Q: What does PET-OMAD-S (machine-learned potential) give for In₂Ga₄AlAs₇ (space group R3m, No. 160)?
A: The volume is 24 Å3/atom.

Task: estimate the LAK result for BaNiSe₂O₈ (space group R3̄, No. 148).
Answer: volume 14 Å3/atom

Task: estimate the r2SCAN result for La₃Mg₄Lu (space group P4/mmm, No. 123) (+1.5% isotropic strain within the (001) plane).
Answer: volume 30 Å3/atom

When unstrained TiS2 (C2/m) is measured, the volume is 39.12 Å³/atom (diffraction).
Q: What does PBEsol give for c-titanium disulfide (-1% isotropic strain within the (110) plane)?
A: The volume is 18 Å3/atom.

Task: estimate the r2SCAN result for NbMo6 (space group Fmmm).
Answer: volume 16 Å3/atom

Q: What does PET-OMat-S (machine-learned potential) give for KBe₄As₃ (space group P4/mmm, No. 123)?
A: The volume is 18 Å3/atom.

Q: What does HISS give for CoPt₇ (space group Fm3̄m, No. 225) (+1% isotropic strain within the (001) plane) (remark: doubtful)?
A: The volume is 15 Å3/atom.

Experimentally, unstrained TaSe2 (P63/mmc) has a volume of 21.58 Å³/atom (diffraction).
Q: What does r²SCAN+rVV10 give for 6R-tantalum diselenide (+1% isotropic strain within the (0001) plane)?
A: The volume is 22 Å3/atom.

Task: estimate the MS-B86bl result for Zr₆CSb (space group R3̄, No. 148).
Answer: volume 21 Å3/atom

Q: What does r2SCAN give for CdSr₂RhO₅ (space group Immm, No. 71) (-1.5% isotropic strain within the (001) plane)?
A: The volume is 14 Å3/atom.

Q: What does r2SCAN give for VCo₆Ge₆ (space group P6/mmm, No. 191)?
A: The volume is 13 Å3/atom.

When Cu2ZnSnS4 (I-4) at ambient pressure is measured, the volume is 20.02 Å³/atom (293 K, diffraction).
Q: What does r2SCAN give for kesterite-type CZTS (P = 4 GPa)?
A: The volume is 19 Å3/atom.

Q: What does r2SCAN give for KAgBa₂Sb₂ (space group P6̄m2, No. 187)?
A: The volume is 36 Å3/atom.

Task: estimate the HSE06 result for ScAgTe₂ (space group P3m1, No. 156).
Answer: volume 29 Å3/atom

Experiment gives unstrained Na2CO3 (C2/m) a volume of 11.52 Å³/atom (diffraction).
Task: estimate the BEEF-vdW result for alpha-sodium carbonate (-0.5% isotropic strain within the (0001) plane).
Answer: volume 13 Å3/atom

Q: What does r2SCAN give for CrCo₂PdN (space group P4/mmm, No. 123)?
A: The volume is 11 Å3/atom.